Calculated properties

AlC₂Hf₄Se(112̄0) (#187), 5.0 Å film by HISS → work function φ 3.58 eV
Sr₃Al₂Sn₂ intermetallic (#71) by DFT-PBEsol → volume per atom 30.8 Å^3/atom; vs measured: volume 31.21 Å³/atom (diffraction)
ScSiTe₃ (#162) by PET-OMat-S+D3(BJ) (machine-learned potential) → volume per atom 28.8 Å^3/atom
fluorite-type BaF₂(110), 6.5 Å film by DFT-PBEsol → surface energy per unit area 0.47 J/m²; vs measured: BaF2 (fluorite, Fm-3m): surface energy 0.28 J/m² (controlled cleavage)
Ta₂TiW₃Mo₁₀ intermetallic (#47) by MACE-MPA-0 (machine-learned potential) → enthalpy of formation -0.11 eV atom⁻¹
tantalum zinc carbide (Ta₃ZnC₂) (#194), B_C center, 1 in 16 by DFT-HSE06 → energy of substitution 0.07 eV
HfS₂Se₄Sn₂ (#12), free-standing 2D crystal, 2 layers by rev-vdW-DF2 → electron affinity χ 5.74 eV
ZnCd5SnO8 (Immm) by DFT-HSE06 → theoretical energy gap 1.41 eV